tetragonal CoCaGeSi$_2$ [I4mm] by hybrid DFT (HSE06) -> stiffness matrix element C33 193.8 GPa, stiffness matrix element C44 33.68 GPa, Voigt-Reuss-Hill Poisson ratio ν$_{VRH}$ 0.337, aggregate compressional wave velocity V$_P$ 5.849 km s⁻¹, polycrystalline transverse sound velocity 2.902 km s⁻¹, Debye characteristic temperature from elastic data 383.9 K
Mg3BN3 [P4/mmm] by rVV10 -> stiffness matrix element C33 267.3 GPa, stiffness matrix element C44 28.04 GPa, Voigt-Reuss-Hill Poisson ratio ν$_{VRH}$ 0.296, aggregate compressional wave velocity V$_P$ 8.333 km s⁻¹, polycrystalline transverse sound velocity 4.483 km s⁻¹, Debye characteristic temperature from elastic data 671.9 K
tetragonal Au$_2$MgS$_4$ [I4$_1$/a] by DFT (PBEsol) -> stiffness matrix element C33 141.7 GPa, stiffness matrix element C44 31.55 GPa, Voigt-Reuss-Hill Poisson ratio ν$_{VRH}$ 0.316, aggregate compressional wave velocity V$_P$ 4.026 km s⁻¹, polycrystalline transverse sound velocity 2.091 km s⁻¹, Debye characteristic temperature from elastic data 261.9 K
trigonal MoWC [P$\bar{3}$m1] by DFT (PBEsol) -> stiffness matrix element C33 525.6 GPa, stiffness matrix element C44 148.6 GPa, directionally averaged bare plasma frequency 5.833 eV, intraband plasma frequency ω$_p$ (E ∥ ab) 5.811 eV, Drude ħω_p (c-axis component) 5.879 eV, product of resistivity and electron mean free path, averaged over directions 8.966 10⁻¹⁶ Ω m²
tetragonal SnHgK$_2$Te$_4$ [I$\bar{4}$2m] by DFT (PBEsol) -> stiffness matrix element C33 43.82 GPa, stiffness matrix element C44 6.92 GPa, Voigt-Reuss-Hill Poisson ratio ν$_{VRH}$ 0.283, aggregate compressional wave velocity V$_P$ 2.360 km s⁻¹, polycrystalline transverse sound velocity 1.299 km s⁻¹, Debye characteristic temperature from elastic data 134.2 K
tetragonal InPt$_2$Mg$_3$ [P4/mmm] by SG4 -> stiffness matrix element C33 110.7 GPa, stiffness matrix element C44 28.90 GPa, Voigt-Reuss-Hill Poisson ratio ν$_{VRH}$ 0.285, aggregate compressional wave velocity V$_P$ 3.878 km s⁻¹, polycrystalline transverse sound velocity 2.126 km s⁻¹, Debye characteristic temperature from elastic data 271.7 K
trigonal Pt$_2$LaMgP$_2$ [P$\bar{3}$m1] by DFT (r2SCAN) -> stiffness matrix element C33 127.6 GPa, stiffness matrix element C44 18.63 GPa, Voigt-Reuss-Hill Poisson ratio ν$_{VRH}$ 0.372, aggregate compressional wave velocity V$_P$ 4.168 km s⁻¹, polycrystalline transverse sound velocity 1.883 km s⁻¹, Debye characteristic temperature from elastic data 237.6 K
tetragonal Hg$_3$BeTe$_4$ [I$\bar{4}$2m] by DFT (r2SCAN) -> stiffness matrix element C33 58.68 GPa, stiffness matrix element C44 24.91 GPa, Voigt-Reuss-Hill Poisson ratio ν$_{VRH}$ 0.319, aggregate compressional wave velocity V$_P$ 3.060 km s⁻¹, polycrystalline transverse sound velocity 1.578 km s⁻¹, Debye characteristic temperature from elastic data 166.2 K
tetragonal SnAg$_2$BeTe$_4$ [I$\bar{4}$2m] by DFT (PBEsol) -> stiffness matrix element C33 67.02 GPa, stiffness matrix element C44 22.64 GPa, Voigt-Reuss-Hill Poisson ratio ν$_{VRH}$ 0.352, aggregate compressional wave velocity V$_P$ 3.411 km s⁻¹, polycrystalline transverse sound velocity 1.629 km s⁻¹, Debye characteristic temperature from elastic data 176.8 K
trigonal RuVNbC [P$\bar{3}$m1] by DFT (PBEsol) -> stiffness matrix element C33 484.1 GPa, stiffness matrix element C44 41.71 GPa, Voigt-Reuss-Hill Poisson ratio ν$_{VRH}$ 0.363, aggregate compressional wave velocity V$_P$ 6.513 km s⁻¹, polycrystalline transverse sound velocity 3.016 km s⁻¹, Debye characteristic temperature from elastic data 437.5 K
rhombohedral HgCaBr$_2$ [R$\bar{3}$m] by DFT-LDA -> stiffness matrix element C33 21.30 GPa, stiffness matrix element C44 5.67 GPa, Voigt-Reuss-Hill Poisson ratio ν$_{VRH}$ 0.296, aggregate compressional wave velocity V$_P$ 2.156 km s⁻¹, polycrystalline transverse sound velocity 1.161 km s⁻¹, Debye characteristic temperature from elastic data 122.8 K
hexagonal AlTi$_4$N$_2$S [P$\bar{6}$m2] by HSE12s -> stiffness matrix element C33 363.8 GPa, stiffness matrix element C44 152.7 GPa, Voigt-Reuss-Hill Poisson ratio ν$_{VRH}$ 0.221, aggregate compressional wave velocity V$_P$ 8.744 km s⁻¹, polycrystalline transverse sound velocity 5.233 km s⁻¹, Debye characteristic temperature from elastic data 746.2 K
tetragonal ZnBeSi$_2$P$_4$ [I$\bar{4}$] by DFT (PBEsol) -> stiffness matrix element C33 156.6 GPa, stiffness matrix element C44 78.06 GPa, Voigt-Reuss-Hill Poisson ratio ν$_{VRH}$ 0.232, aggregate compressional wave velocity V$_P$ 7.699 km s⁻¹, polycrystalline transverse sound velocity 4.546 km s⁻¹, Debye characteristic temperature from elastic data 576.8 K
tetragonal CuRhYSi$_2$ [I$\bar{4}$m2] by DFT (PBEsol) -> stiffness matrix element C33 235.4 GPa, stiffness matrix element C44 82.21 GPa, directionally averaged bare plasma frequency 4.874 eV, intraband plasma frequency ω$_p$ (E ∥ ab) 4.210 eV, Drude ħω_p (c-axis component) 5.986 eV, product of resistivity and electron mean free path, averaged over directions 10.81 10⁻¹⁶ Ω m²
InTlS2 [I4/mcm] by DFT (PBEsol) -> stiffness matrix element C33 60.75 GPa, stiffness matrix element C44 13.91 GPa, Voigt-Reuss-Hill Poisson ratio ν$_{VRH}$ 0.230, aggregate compressional wave velocity V$_P$ 2.830 km s⁻¹, polycrystalline transverse sound velocity 1.676 km s⁻¹, Debye characteristic temperature from elastic data 188.5 K
Co3Ga2Al [P4/mmm] by DFT (r2SCAN) -> stiffness matrix element C33 300.2 GPa, stiffness matrix element C44 138.5 GPa, Voigt-Reuss-Hill Poisson ratio ν$_{VRH}$ 0.275, aggregate compressional wave velocity V$_P$ 6.428 km s⁻¹, polycrystalline transverse sound velocity 3.579 km s⁻¹, Debye characteristic temperature from elastic data 526.9 K
rhombohedral LiGeP [R3m] by DFT (PBEsol) -> stiffness matrix element C33 49.70 GPa, stiffness matrix element C44 14.02 GPa, Voigt-Reuss-Hill Poisson ratio ν$_{VRH}$ 0.247, aggregate compressional wave velocity V$_P$ 4.873 km s⁻¹, polycrystalline transverse sound velocity 2.825 km s⁻¹, Debye characteristic temperature from elastic data 353.3 K
SnSi3 [P-6m2] by DFT (r2SCAN) -> stiffness matrix element C33 183.0 GPa, stiffness matrix element C44 41.14 GPa, Voigt-Reuss-Hill Poisson ratio ν$_{VRH}$ 0.244, Vickers hardness (empirical model) 7.070 GPa, aggregate compressional wave velocity V$_P$ 6.203 km s⁻¹, polycrystalline transverse sound velocity 3.609 km s⁻¹
La2Zn2GeSn [P-6m2] by hybrid DFT (HSE06) -> stiffness matrix element C33 101.8 GPa, stiffness matrix element C44 52.96 GPa, Voigt-Reuss-Hill Poisson ratio ν$_{VRH}$ 0.201, aggregate compressional wave velocity V$_P$ 4.556 km s⁻¹, polycrystalline transverse sound velocity 2.787 km s⁻¹, Debye characteristic temperature from elastic data 313.9 K
CaWF6 [P312] by DFT (PBEsol) -> stiffness matrix element C33 68.19 GPa, stiffness matrix element C44 29.30 GPa, Voigt-Reuss-Hill Poisson ratio ν$_{VRH}$ 0.311, aggregate compressional wave velocity V$_P$ 3.291 km s⁻¹, polycrystalline transverse sound velocity 1.724 km s⁻¹, Debye characteristic temperature from elastic data 231.5 K
tetragonal Al$_4$Ir$_5$Nb [P4/mmm] by DFT (PBEsol) -> stiffness matrix element C33 395.4 GPa, stiffness matrix element C44 153.3 GPa, Voigt-Reuss-Hill Poisson ratio ν$_{VRH}$ 0.270, aggregate compressional wave velocity V$_P$ 5.621 km s⁻¹, polycrystalline transverse sound velocity 3.157 km s⁻¹, Debye characteristic temperature from elastic data 436.1 K
trigonal Cu$_2$YP$_2$ [P$\bar{3}$m1] by DFT (PBEsol) -> stiffness matrix element C33 188.5 GPa, stiffness matrix element C44 34.03 GPa, directionally averaged bare plasma frequency 5.005 eV, intraband plasma frequency ω$_p$ (E ∥ ab) 5.025 eV, Drude ħω_p (c-axis component) 4.967 eV, product of resistivity and electron mean free path, averaged over directions 12.11 10⁻¹⁶ Ω m²
GeGa2Te4 [R-3m] by DFT-LDA -> stiffness matrix element C33 40.04 GPa, stiffness matrix element C44 6.83 GPa, Voigt-Reuss-Hill Poisson ratio ν$_{VRH}$ 0.356, aggregate compressional wave velocity V$_P$ 2.932 km s⁻¹, polycrystalline transverse sound velocity 1.385 km s⁻¹, Debye characteristic temperature from elastic data 156.7 K
NbTiCN [P-6m2] by DFT (PBEsol) -> stiffness matrix element C33 641.7 GPa, stiffness matrix element C44 154.9 GPa, Voigt-Reuss-Hill Poisson ratio ν$_{VRH}$ 0.241, aggregate compressional wave velocity V$_P$ 8.930 km s⁻¹, polycrystalline transverse sound velocity 5.216 km s⁻¹, Debye characteristic temperature from elastic data 784.1 K; vs experiment: NbTiCN (alloy, Fm-3m): Poisson's ratio = 0.22 (sound velocity)
tetragonal ordered Ti$_2$Ge$_{0.5}$Si$_{0.5}$ [I422] by DFT (PBEsol) -> stiffness matrix element C33 289.6 GPa, stiffness matrix element C44 126.9 GPa, directionally averaged bare plasma frequency 3.157 eV, intraband plasma frequency ω$_p$ (E ∥ ab) 2.650 eV, Drude ħω_p (c-axis component) 3.982 eV, product of resistivity and electron mean free path, averaged over directions 18.42 10⁻¹⁶ Ω m²
ZrTiPt [P4/nmm] by hybrid DFT (HSE06) -> stiffness matrix element C33 171.7 GPa, stiffness matrix element C44 86.04 GPa, Voigt-Reuss-Hill Poisson ratio ν$_{VRH}$ 0.331, aggregate compressional wave velocity V$_P$ 4.807 km s⁻¹, polycrystalline transverse sound velocity 2.416 km s⁻¹, Debye characteristic temperature from elastic data 308.6 K
tetragonal TaCaO$_3$ [P4/mbm] by N12 -> stiffness matrix element C33 453.7 GPa, stiffness matrix element C44 54.21 GPa, highest Γ-point phonon frequency of the simulation cell 688.6 1/cm, Voigt-Reuss-Hill Poisson ratio ν$_{VRH}$ 0.306, aggregate compressional wave velocity V$_P$ 6.251 km s⁻¹, polycrystalline transverse sound velocity 3.305 km s⁻¹
rhombohedral AlCuSr$_2$ [R3m] by DFT (PBEsol) -> stiffness matrix element C33 22.56 GPa, stiffness matrix element C44 5.63 GPa, directionally averaged bare plasma frequency 3.331 eV, intraband plasma frequency ω$_p$ (E ∥ ab) 3.426 eV, Drude ħω_p (c-axis component) 3.132 eV, product of resistivity and electron mean free path, averaged over directions 19.08 10⁻¹⁶ Ω m²
TaVSi2As2 [P4mm] by hybrid DFT (HSE06) -> stiffness matrix element C33 381.0 GPa, stiffness matrix element C44 97.31 GPa, Voigt-Reuss-Hill Poisson ratio ν$_{VRH}$ 0.217, aggregate compressional wave velocity V$_P$ 6.397 km s⁻¹, polycrystalline transverse sound velocity 3.847 km s⁻¹, Debye characteristic temperature from elastic data 514.1 K
hexagonal In$_2$Pd$_3$Ge [P6/mmm] by DFT (PBEsol) -> stiffness matrix element C33 193.9 GPa, stiffness matrix element C44 34.72 GPa, Voigt-Reuss-Hill Poisson ratio ν$_{VRH}$ 0.358, aggregate compressional wave velocity V$_P$ 4.347 km s⁻¹, polycrystalline transverse sound velocity 2.046 km s⁻¹, Debye characteristic temperature from elastic data 255.9 K
hexagonal TiNbZrN$_3$ [P6$_3$22] by DFT (PBEsol) -> stiffness matrix element C33 593.1 GPa, stiffness matrix element C44 148.5 GPa, Voigt-Reuss-Hill Poisson ratio ν$_{VRH}$ 0.264, aggregate compressional wave velocity V$_P$ 8.323 km s⁻¹, polycrystalline transverse sound velocity 4.713 km s⁻¹, Debye characteristic temperature from elastic data 704.4 K
tetragonal Rh$_2$CaGeP [I4mm] by DFT (PBEsol) -> stiffness matrix element C33 183.6 GPa, stiffness matrix element C44 66.87 GPa, directionally averaged bare plasma frequency 3.829 eV, intraband plasma frequency ω$_p$ (E ∥ ab) 3.564 eV, Drude ħω_p (c-axis component) 4.311 eV, product of resistivity and electron mean free path, averaged over directions 15.76 10⁻¹⁶ Ω m²